Simulation summary

Crystal & Theory & Formation energy from the elements [eV atom⁻¹] & observed \\
\hline
rhombohedral KNbO3 & r²SCAN+D3(BJ) & -2.8 & KNbO3 (orthorhombic perovskite, Amm2): formation enthalpy = -1336 kJ/mol, or -2.769 eV/atom (powder, 298 K, oxide melt solution calorimetry with thermochemical cycle) \\